Simulation summary

InSb3Se3Te3 in R3m by PBE0 → computed Eg (direct) 1.184 eV
Ga3InSe2S2 in P3m1, -2.25% (0001) biaxial strain, out-of-plane dimension fixed by TPSS → computed Eg (direct) 1.498 eV
ZrHfGe2O8 in C2/m, uniaxial strain ε = +1.5% along [010] by HSE06@PBE → computed Eg (direct) 3.069 eV
MoTiZnO6 in Cm by DFT-LDA → computed Eg (direct) 2.084 eV
AgI in F-43m, +1.5% biaxial strain in the (001) plane by HSE06 hybrid DFT → computed Eg (direct) 2.471 eV; vs measured: unstrained AgI (zincblende, F-43m): band gap = 2.8 eV
alpha-HGaO2 in Pnma, +1.5% uniaxial strain along [010] by r2SCAN meta-GGA → computed Eg (direct) 4.279 eV; vs measured: HGaO2 (Pnma): band gap = 4.9 eV (nanostructure, UV-vis absorption)
MgCdSnGeO6 in R3, +2% uniaxial strain along [1-100] by DFT (PBEsol) → computed Eg (direct) 1.579 eV
ZrHfY4O10 in Amm2 by r2SCAN meta-GGA → computed Eg (direct) 4.856 eV